Simulation summary

aluminium antimonide (F-43m), -1% uniaxial strain parallel to [111]
functional: DFT (PBEsol)
remark: without LO-TO splitting
highest zone-center phonon frequency: 315 cm⁻¹
measured: unstrained AlSb (F-43m): highest zone-centre phonon 319 cm⁻¹ (infrared reststrahlen reflectivity)

Pd2Cd5Au (Cmmm)
functional: DFT (PBEsol)
remark: without LO-TO splitting
highest zone-center phonon frequency: 176 cm⁻¹

D019 Fe$_{3}$Ga (P6$_{3}$/mmc), -0.8% uniaxial strain parallel to [0001]
functional: DFT (r2SCAN)
remark: without LO-TO splitting
highest zone-center phonon frequency: 312 cm⁻¹

HfVAl$_{6}$ (P4/mmm)
functional: DFT (PBEsol)
remark: without LO-TO splitting
highest zone-center phonon frequency: 358 cm⁻¹

trigonal Se (P3121), -2.25% biaxial strain in the (10-10) plane
functional: r2SCAN+D3(BJ)
remark: without LO-TO splitting
highest zone-center phonon frequency: 239 cm⁻¹
measured: unstrained Se (trigonal, P3121): highest zone-centre phonon 29.5 meV (A1 mode, Raman)

WMo$_{3}$Se$_{7}$Te (P3m1), at 4.5 GPa
functional: r2SCAN+D3(BJ)
remark: without LO-TO splitting
highest zone-center phonon frequency: 364 cm⁻¹

Al$_{2}$PSb (R3m), lattice fixed to that of Ga$_{2}$PSb
functional: MACE-MPA-0+D3(BJ) (machine-learned potential)
remark: without LO-TO splitting
highest zone-center phonon frequency: 430 cm⁻¹

NaNCO (R-3)
functional: DFT (r2SCAN)
remark: without LO-TO splitting
highest zone-center phonon frequency: 2178 cm⁻¹

gallium orthotantalate (Cmmm)
functional: optB88-vdW
remark: without LO-TO splitting
highest zone-center phonon frequency: 810 cm⁻¹

CaPtLi$_{2}$ (P4/mmm)
functional: MACE-MPA-0 (machine-learned potential)
remark: without LO-TO splitting
highest zone-center phonon frequency: 364 cm⁻¹

ordered ZrS0.5Se0.5Te (P3m1, trigonal)
functional: r2SCAN+D3(BJ)
remark: without LO-TO splitting
highest zone-center phonon frequency: 312 cm⁻¹

CdTiTeO6 (P312)
functional: DFT (PBEsol)
remark: without LO-TO splitting
highest zone-center phonon frequency: 661 cm⁻¹

RbKAgAs (P21/m)
functional: DFT (r2SCAN)
remark: without LO-TO splitting
highest zone-center phonon frequency: 220 cm⁻¹

Fe2Co (P-3m1), +3% biaxial strain in the (0001) plane
functional: PET-OMat-S (machine-learned potential)
remark: without LO-TO splitting
highest zone-center phonon frequency: 276 cm⁻¹

Mg$_{2}$La (Fd-3m), lattice fixed to that of Mg$_{2}$Y
functional: DFT (r2SCAN)
remark: without LO-TO splitting
highest zone-center phonon frequency: 335 cm⁻¹

1:2 ordered perovskite barium calcium tantalate, sheared by +1.5% between the [1-100] and [11-20] axes
functional: DFT (r2SCAN)
remark: without LO-TO splitting
highest zone-center phonon frequency: 827 cm⁻¹